Task: estimate the MACE-MPA-0+D3(BJ) (machine-learned potential) result for monoclinic ordered Cs0.5K0.5IO3 [Pm, No. 6] ((001) plane strained biaxially by +0.75%).
Answer: strain energy per atom 0.401 meV atom⁻¹ and average in-plane stress (tensile positive) 0.435 GPa

Task: estimate the hybrid DFT (HSE06) result for monoclinic Al4Te3O3 [Cm, No. 8].
Answer: E_f -1.61 eV/atom

Task: estimate the hybrid DFT (HSE06) result for triclinic BeCu2ZrS4 [P1, No. 1].
Answer: E_f -1.00 eV/atom

Task: estimate the DFT-PBEsol result for orthorhombic TaTiIr10 [Pmmm, No. 47] ((001) plane strained biaxially by -1%).
Answer: electronic DOS in a window of about ±0.4 eV centered on the Fermi energy 0.737 states/eV per atom, strain energy per atom 5.823 meV atom⁻¹ and average in-plane stress (tensile positive) -6.370 GPa

Q: What does vdW-DF2 give for orthorhombic IrGe [Pnma, No. 62]?
A: The cell volume per atom is 18.0 Å^3/atom.
Experimentally, it has a volume of 15.37 Å³/atom (diffraction).

Q: What does DFT (r2SCAN) give for hexagonal Sc3Ir2Ag3 [P-62m, No. 189]?
A: The B_0 is 114 GPa.

Task: estimate the SevenNet-0 (machine-learned potential) result for Sc2Ti2BiSb [I4mm].
Answer: stiffness matrix element C44 20.76 GPa, Poisson's ratio (Voigt–Reuss–Hill average) 0.397, polycrystalline longitudinal elastic wave velocity v_l 4.032 km s⁻¹, polycrystalline shear wave velocity 1.665 km s⁻¹ and Debye temperature from elastic constants 200.6 K

Q: What does r2SCAN+rVV10 give for monoclinic SnPt2Se6 [C2/m, No. 12] (remark: doubtful: it includes the strain energy of another functional's geometry)?
A: The E_f is -0.47 eV/atom.

Q: What does SevenNet-l3i5 (machine-learned potential) give for α-tungsten diphosphide (+3.38% shear, axes [010] and [100])?
A: The strain energy per atom is 2.973 meV atom⁻¹ and the stress in shear is 1.808 GPa.

Q: What does DFT (r2SCAN) give for B2 PdAl (uniaxial [111] strain of +1%, laterally clamped)?
A: The electronic DOS in a window of about ±0.2 eV centered on the Fermi energy is 0.300 states/eV per atom, the mean Fermi speed is 10.98 10⁵ m/s, the strain energy per atom is 1.273 meV atom⁻¹ and the stress along the uniaxial loading direction (positive for tension) is 2.850 GPa.

Task: estimate the AK13 result for monoclinic C8H7NO2 [P2_1, No. 4].
Answer: calculated E_g 2.95 eV

Task: estimate the hybrid DFT (HSE06) result for K2ScH5 [P4/mmm].
Answer: calculated minimum direct energy gap 3.694 eV, arithmetic mean of the Voigt and Reuss shear moduli 8.65 GPa, Young's modulus E in the Hill approximation 21.81 GPa, stiffness matrix element C11 30.03 GPa, stiffness matrix element C12 2.26 GPa and stiffness matrix element C13 5.02 GPa

Q: What does PET-MAD-S 1.6 (machine-learned potential) give for Co3CuSe4S4 [C2/m] (+1.5% shear strain between [010] and [100])?
A: The strain energy per atom is 0.338 meV atom⁻¹ and the stress in shear is 0.388 GPa.

Q: What does r2SCAN+D3(BJ) give for C3H20N4Se10 [Fmm2]?
A: The cell volume per atom is 15.4 Å^3/atom.

Task: estimate the DFT (r2SCAN) result for monoclinic ordered GeSe0.25Te0.75 [Cm, No. 8] ((001) plane strained biaxially by -2.4%).
Answer: calculated E_g 0.44 eV

Q: What does DFT-PBEsol give for SrMgPd2Cd [I-4m2]?
A: The E_f is -0.51 eV/atom.

Task: estimate the r2SCAN+D3(BJ) result for triclinic C6F8O4 [P-1, No. 2] (P = 3 GPa) (remark: doubtful).
Answer: directional harmonic mean hole mass ⟨1/m_h*⟩⁻¹ 8.070 mₑ

Q: What does r2SCAN+D3(BJ) give for ε-tellurium tetraiodide ((001) plane strained biaxially by +1.2%)?
A: The electron band mass is 1.17 mₑ.

Q: What does DFT (r2SCAN) give for cubic Cu3AsS4 [P-43m, No. 215]?
A: The lattice constant a is 5.258 Å, the D_calc is 4.498 g/cm³, the average nearest-neighbor distance is 2.274 Å, the minimum first-shell coordination distance d_min of S is 2.270 Å and the distance from S to its farthest first-shell neighbor is 2.297 Å.
Experiment gives Cu3AsS4 (enargite, Pmn21) a density of 4.44 g/cm³.

Task: estimate the DFT-PBEsol result for monoclinic Ru4CoIr7 [C2, No. 5] (ε_[010] = -1.2%, uniaxial).
Answer: electronic DOS in a window of about ±0.4 eV centered on the Fermi energy 0.965 states/eV per atom, strain energy per atom 3.810 meV atom⁻¹ and stress along the uniaxial loading direction (positive for tension) -7.738 GPa

Q: What does evGW0@r2SCAN give for trigonal Cs3ClBr2 [P-3m1, No. 164]?
A: The calculated minimum direct energy gap is 7.500 eV.

Q: What does DFT (r2SCAN) give for NiAgCu6 [P2/m]?
A: The cell volume per atom is 12.1 Å^3/atom.

Task: estimate the MACE-MPA-0 (machine-learned potential) result for rhombohedral CoIrGeSi3 [R3m, No. 160].
Answer: E_f -0.38 eV/atom

Task: estimate the HISS+SOC result for orthorhombic tungsten tetraboride [Immm, No. 71].
Answer: cell volume per atom 8.4 Å^3/atom
As measured, WB4 (P63/mmc) has a volume of 7.42 Å³/atom (diffraction).